When tetragonal Sc₇Pd₃H₈ (P4/mmm) is calculated with r2SCAN, the V/N is 12 A^3/atom. In experiments on NiSe (P63/mmc), the volume is 15.55 Å³/atom (diffraction). We ran r2SCAN+rVV10 on hexagonal nickel selenide and found that its V/N is 16 A^3/atom. When TiMn2Rh (F-43m) is calculated with r2SCAN, the V/N is 15 A^3/atom. Experimentally, Co(H2PO2)Cl·H2O (Pbca) has a volume of 11.50 Å³/atom (diffraction). We ran r2SCAN+U+rVV10 on orthorhombic Co(H₂PO₂)Cl·H₂O (Pbca) and found that its V/N is 11 A^3/atom. We ran r2SCAN+rVV10 on triclinic Ti₄Te₅ (P1̄) and found that its V/N is 25 A^3/atom. When InAlTe2 (I4/mcm) is calculated with r2SCAN+rVV10, the V/N is 30 A^3/atom. We ran r2SCAN on monoclinic Sr₂Ag₂O₃ (Cc) and found that its V/N is 19 A^3/atom. We ran r2SCAN on Y9C (P63/mmc) and found that its V/N is 30 A^3/atom. When orthorhombic SrCaHf₂O₆ (Pmc2₁) is calculated with r2SCAN, the V/N is 13 A^3/atom. We ran r2SCAN on monoclinic SrHfSnS₅ (C2/m) and found that its V/N is 23 A^3/atom. We ran r2SCAN on monoclinic Ge₃WN₆ (Cm) and found that its V/N is 11 A^3/atom. We ran r2SCAN on rhombohedral V₂Fe₄BeSi (R3̄m) and found that its V/N is 10 A^3/atom. When cubic MoMn₃C (Pm3̄m) is calculated with r2SCAN, the V/N is 11 A^3/atom. When tetragonal Fe₄Al (I4/m) is calculated with r2SCAN, the V/N is 12 A^3/atom. When cubic FeGe₂ (iron digermanide) (Fm3̄m) is calculated with r2SCAN, the V/N is 16 A^3/atom. We ran r2SCAN on cubic Co₂Pd₁₄S₇ (P4̄3m) and found that its V/N is 16 A^3/atom. In experiments on C (Fd-3m), the volume is 5.67 Å³/atom (313 K, diffraction). We ran r2SCAN on C (Fd-3m) (no spin) and found that its V/N is 6 A^3/atom. When orthorhombic LaAuSe (Pnma) is calculated with r2SCAN+rVV10, the V/N is 26 A^3/atom. When KBa7Ni8O24 (P-6m2) is calculated with r2SCAN, the V/N is 13 A^3/atom. When triclinic Be₂Sb₂O₇ (P1̄) is calculated with r2SCAN, the V/N is 10 A^3/atom. We ran r2SCAN+U on monoclinic Y₂MgSiO₆ (P2₁/c) and found that its V/N is 10 A^3/atom. We ran r2SCAN+rVV10 on hexagonal YScTe₃ (P6₃/mmc) and found that its V/N is 35 A^3/atom. When triclinic Ca₃LaMn₂Ge₂O₁₂ (P1̄) is calculated with r2SCAN, the V/N is 11 A^3/atom. When monoclinic Li₅Cd₄Al₂VS₁₂ (P2) is calculated with r2SCAN, the V/N is 22 A^3/atom. We ran r2SCAN on tetragonal ordered Sn₀.₂₅Ge₀.₅Si₀.₂₅ (I4̄2d) and found that its V/N is 25 A^3/atom. We ran r2SCAN+rVV10 on orthorhombic LiY₂TaS₆ (Pnma) (no spin) and found that its V/N is 21 A^3/atom. When monoclinic In₂RuO₅ (C2/m) is calculated with r2SCAN, the V/N is 12 A^3/atom. When orthorhombic V₂IrB (Cmcm) is calculated with PBEsol, the V/N is 11 A^3/atom. We ran r2SCAN on monoclinic InMoN₂ (C2/m) and found that its V/N is 16 A^3/atom. When monoclinic MnAlSi₂ (P2₁/m) is calculated with r2SCAN, the V/N is 15 A^3/atom. We ran r2SCAN+U on triclinic MgFeGeVO₆ (P1) and found that its V/N is 10 A^3/atom. When V2AgZn4Ga (P4/mmm) is calculated with r2SCAN+rVV10, the V/N is 14 A^3/atom.